Computed values

magnesium silicide (space group Fm-3m) was studied in GGA-PBEsol (remark: without LO-TO splitting), where its ω_max(Γ) equals 282 cm^-1. When it is measured, the highest zone-centre phonon is 266.9 cm⁻¹ (300 K, infrared-active TO mode).
Within GGA-PBEsol, GaAl2N3 (space group Imm2) is found to have a heat of formation of -1.21 eV per atom.
4H-silicon carbide was studied in SevenNet-l3i5 (machine-learned potential), where its heat of formation equals -0.27 eV per atom. Measurements on it find a formation enthalpy of -66.6 kJ/mol (4H).
ordered BeTe0.75Se0.25 (space group Amm2) (under biaxial strain of +2% in the (010) plane) was studied in r²SCAN, where its lowest zone-centre optic mode frequency (negative when imaginary) equals 30.14 cm^-1.
Within DFT-LDA, Sn3P4 (space group P-43m) is found to have a hole eff. mass (directional harmonic avg.) of 0.364 m₀, a G_VRH of 33.95 GPa, a VRH Young's modulus of 82.83 GPa, a single-crystal elastic constant C11 of 80.52 GPa and a single-crystal elastic constant C12 of 33.64 GPa.
Ga2AlP2As (space group P-3m1) (P = 6 GPa) was studied in GGA-PBEsol, where its volume per atom equals 16.1 A^3/atom.
ZrMoN (space group P31m) was studied in GGA-PBEsol, where its volume per atom equals 13.5 A^3/atom.
Mg2Sc2N2SO (space group I4/mmm) was studied in GGA-PBEsol (remark: doubtful: the cell and its end members may not have kept one structure), where its mixing enthalpy with respect to P4/mmm MgScNO and P4/mmm MgScNS equals 49.14 meV per atom.
Within HSE06+D3, sulfur (space group P3221) (shear strain of +1.2% between the [1-100] and [11-20] directions) is found to have a lowest zone-centre optic mode frequency (negative when imaginary) of 18.34 cm^-1.
Within LAK, Al3SbS4Se2 (space group Cm) is found to have an electron effective mass of 1.49 m₀.
Pt2Pd2Co3Ni (space group C2/m) was studied in GGA-PBEsol, where its bulk modulus B0 equals 232 GPa.
Within r²SCAN, AgHg2AlSe2S2 (space group Cm) is found to have a lowest zone-centre optic mode frequency (negative when imaginary) of 20.02 cm^-1.
BaPbBiTaO6 (space group Cm) was studied in HSE (remark: doubtful: this method may have relaxed the cell to another structure than the given one), where its volume per atom equals 16.2 A^3/atom.
NiSnO2 (space group P63/mmc) was studied in HISS (remark: not the ground state), where its lowest zone-centre optic mode frequency (negative when imaginary) equals 28.49 cm^-1.
Within PBEsol+DMFT, VMn2Ga (space group P4/mmm) is found to have a theoretical band gap Eg of 0.00 eV.
LiCl3 (space group R-3m) was studied in r²SCAN, where its volume per atom equals 22.5 A^3/atom.
NbPt2Ni (space group I-4m2) was studied in GGA-PBEsol, where its theoretical band gap Eg equals 0.00 eV.
double perovskite strontium aluminum tantalate (space group Fm-3m) (under biaxial strain of +1% in the (110) plane) was studied in HSE, where its theoretical lowest direct band-gap energy E_dir equals 5.127 eV.
Within GGA-PBEsol, Zr2AgAl (space group Pmmm) is found to have an electronic density of states near the Fermi level (within about 0.2 eV) of 0.896 states/eV per atom, a mean Fermi speed of 3.881 10⁵ m/s, a G_VRH of 43.91 GPa, a VRH Young's modulus of 116.7 GPa, a ρ0λ averaged over transport directions of 9.180 10⁻¹⁶ Ω m² and a Poisson's ratio (Voigt–Reuss–Hill average) of 0.329.
RbK2InCl4 (space group P2/m) (-0.75% biaxial strain in the (001) plane) was studied in GGA-PBEsol, where its theoretical band gap Eg equals 3.30 eV.
Ni2AgZn (space group P4/mmm) was studied in MACE-MPA-0 (machine-learned potential) (remark: doubtful: it relaxed to a cell whose proportions differ from the given one's by over 8%), where its bulk modulus B0 equals 129 GPa.
Mg4Bi2O (space group I4/mmm) was studied in HSEsol (remark: without LO-TO splitting), where its ω_max(Γ) equals 370 cm^-1.
Within GGA-PBEsol, NbMoRhAl (space group P4mm) is found to have a lowest zone-centre optic mode frequency (negative when imaginary) of 65.95 cm^-1.
Cd3ZnS2Se2 (space group R3m) was studied in HISS, where its theoretical band gap Eg equals 2.20 eV.
ZrW2Mo5 (space group I4/mmm) (keeping the TaW2Mo5 lattice) was studied in GGA-PBEsol (remark: without LO-TO splitting), where its ω_max(Γ) equals 275 cm^-1.
Within GGA-PBEsol, SrSnO3 (space group R-3c) is found to have a heat of formation of -2.35 eV per atom.
Cs3Rb5S4 (space group Pm) was studied in r²SCAN, where its lattice parameter a equals 8.409 angstrom, its unit-cell parameter b equals 5.232 angstrom, its unit cell dimension c equals 10.29 angstrom, its crystallographic density Dx equals 3.501 g/cc, its average nearest-neighbour interatomic distance equals 3.345 angstrom and its conventional unit-cell parameter β equals 90.25 °.
Sr2In2O5 (space group P4/mmm) was studied in AM05 (remark: without LO-TO splitting), where its ω_max(Γ) equals 706 cm^-1.
Within HSE, barium hexafluorotitanate (space group Fm-3m) is found to have a heat of formation of -3.84 eV per atom.
Within GGA-PBEsol, GaAl3N4 (space group Cm) (-1.5% biaxial strain in the (001) plane) is found to have an energy relative to the unstrained structure of 6.166 meV per atom and an average in-plane normal stress (+ tensile, − compressive) of -5.998 GPa.
Within r²SCAN, MgSc4Zr (space group P4/mmm) is found to have a volume per atom of 24.1 A^3/atom.
Nb3MoCN2 (space group Imm2) was studied in HSE, where its electronic density of states near the Fermi level (within about 0.2 eV) equals 0.298 states/eV per atom.